Formula & Symmetry & System & experiment & Method & Remark & Result \\
\hline
Ba3Ti2PbO9 & Cmmm & - & - & MACE-MPA-0 (machine-learned potential) & - & average volume per atom 14.2 Å³ per atom \\
dhcp Al & P6$_3$/mmc & - & - & GGA-PBE & without LO-TO splitting & highest optical phonon frequency at Γ 314 cm^-1 \\
Al$_7$GaN$_4$P$_4$ & Pm & pressure: 2 GPa & - & HSEsol & doubtful: the step to a band edge, which was taken from another method's bands, may not hold here & computed min. direct gap 0.383 eV \\
CdZnSnO4 & Imma & - & - & LDA & - & enthalpy of formation -1.68 eV atom⁻¹ \\
IrCuF$_8$ & Imm2 & under uniaxial strain of -2.25% in the [100] direction & - & GGA-PBE & - & largest local magnetic moment (spin contribution) 1.178 μ_B \\
Hg$_2$AsI & P3m1 & - & - & PW91 & - & mean density of states in a window of roughly ±0.2 eV centred on E$_F$ 0.308 states/eV per atom; mean Fermi velocity ⟨v$_F$⟩ 6.587 10⁵ m/s \\
cubic PbHfO$_3$ & Pm$\bar{3}$m & - & PbHfO3 (perovskite, Pbam): band gap = 3.4 eV (optical measurement) & HSEsol & - & computed E$_{gap}$ 3.41 eV \\
Cr$_2$HfZrN$_4$ & P2/m & at the lattice parameters of Cr$_2$HfTiN$_4$ & - & GGA-PBE & - & mean density of states in a window of roughly ±0.2 eV centred on E$_F$ 0.214 states/eV per atom; spin polarisation in the vicinity of the Fermi level -84.06 %; largest local magnetic moment (spin contribution) 2.146 μ_B \\